Computed values

| crystal | symmetry | case | functional | remark | result | experimental value |
|---|---|---|---|---|---|---|
| ordered MoSe0.5S1.5 | - | ultrathin sheet, +1.2% uniaxial strain along the shortest lattice vector | HSE06@PBE | doubtful | valence band maximum below the vacuum level 5.7 eV | - |
| ordered CdSe0.5Te0.5 | P3m1 | uniaxial strain ε = -3% along [1-100] | PET-OMAD-S (machine-learned potential) | - | atomic volume 31 Å³ per atom | - |
| ordered Ge0.25Si0.75 | P3m1 | -2% (10-10) biaxial strain | PET-OMat-S (machine-learned potential) | - | strain energy E_s 10.03 meV atom⁻¹; average in-plane normal stress (+ tensile, − compressive) -3.852 GPa | - |
| MoTe2 | - | ultrathin sheet | RPBE | - | lowest optical phonon frequency at Γ (imaginary shown as negative) 112.2 cm⁻¹ | - |
| KCdSb | P4/nmm | -0.75% uniaxial strain along [110] | r2SCAN+SOC | - | atomic volume 32 Å³ per atom | - |
| WNi2Cu | Fm-3m | - | DFT-PBEsol | - | D(E) averaged from about 0.2 eV below to about 0.2 eV above E_F 0.856 states/eV per atom; average Fermi velocity 2.489 10⁵ m/s | - |
| ordered BaHf0.25Zr0.25Ti0.5O3 | I4/mmm | -0.5% (001) biaxial strain | DFT-PBEsol | - | electron effective mass m* 0.60 m0 | - |
| cubic BaTiO3 | - | - | vdW-DF-cx | doubtful | m_h* (harmonic average over directions) 1.119 m0 | - |
| Cu2InGaO4 | C2/m | -1% uniaxial strain along [001] | PET-OMAD-S (machine-learned potential) | - | atomic volume 12 Å³ per atom | - |
| NbN | I41md | -0.75% (001) biaxial strain | DFT-PBE | - | lattice strain Δd/d_0 of the (001) planes 0.348 % | - |
| MgHgO2 | P3m1 | - | PET-OMat-S (machine-learned potential) | - | C44 25.54 GPa | - |
| CaCdBiF | P4/nmm | - | PET-MAD-S 1.6 (machine-learned potential) | - | C44 21.91 GPa; Voigt-Reuss-Hill Poisson ratio ν_VRH 0.311; aggregate compressional wave velocity V_P 3.264 km/s; polycrystalline transverse sound velocity 1.708 km/s; θ_D^el 200.8 K | - |
| Cs2PbZnBr6 | P4/mmm | - | DFT-PBEsol | - | ΔH_f -1.3 eV/atom | - |
| Cr2NF2Cl | Pmmm | - | SevenNet-0 (machine-learned potential) | - | atomic volume 14 Å³ per atom | - |
| SnSi3C4 | P3m1 | -3% biaxial strain in the (0001) plane | DFT-PBEsol | - | cell length a 3.099 angstrom; unit-cell parameter c 10.63 angstrom; mass density 4.713 g/cm³; mean nearest-neighbour distance 1.893 angstrom; shortest Si–neighbor distance in the first coordination shell 1.839 angstrom; distance from Si to its farthest first-shell neighbor 1.898 angstrom | - |
| TiW | Pm-3m | +1% biaxial strain in the (001) plane | DFT-PBE | - | lowest optical phonon frequency at Γ (imaginary shown as negative) 233.3 cm⁻¹ | - |
| FeCoB2 | Pmc21 | - | SevenNet-0 (machine-learned potential) | - | ΔH_f -0.4 eV/atom | - |
| ordered Hf0.125Zr0.75Ti0.125N | P2/m | uniaxial strain ε = +3% along [010] | SevenNet-l3i5 (machine-learned potential) | - | strain energy E_s 9.235 meV atom⁻¹; σ (uniaxial, tension positive) 8.219 GPa | - |
| YGaAlN3 | Cm | uniaxially strained by +3% along [100], zero transverse strain | DFT-PBE | - | static k value 14 | - |
| ordered Ta0.75Nb0.25C | C2/m | uniaxial strain ε = +0.8% along [010] | DFT-r2SCAN | - | D(E) averaged from about 0.2 eV below to about 0.2 eV above E_F 0.328 states/eV per atom; strain energy E_s 1.108 meV atom⁻¹; σ (uniaxial, tension positive) 4.127 GPa | - |
| SrAu5 | P6/mmm | uniaxial strain ε = +0.75% along [0001] | DFT-PBE | - | mean strain normal to the load axis -0.274 % | - |
| Ti6BSi2 | P-62m | - | DFT-PBE | - | cell length a 6.788 angstrom; unit-cell parameter c 3.315 angstrom; mass density 4.446 g/cm³; mean nearest-neighbour distance 2.503 angstrom; shortest B–neighbor distance in the first coordination shell 2.317 angstrom; distance from B to its farthest first-shell neighbor 2.317 angstrom | a = 6.803, c = 3.337 Å (polycrystal, 295 K, X-ray diffraction) |
| Cd4Zn2S5Te | P3m1 | P = 2 GPa | vdW-DF-cx+U | - | computed lowest direct band-gap energy E_dir 0.373 eV | - |
| ordered Ge0.5Si0.5C | P3m1 | - | SevenNet-l3i5 (machine-learned potential) | - | ΔH_f 0.1 eV/atom | - |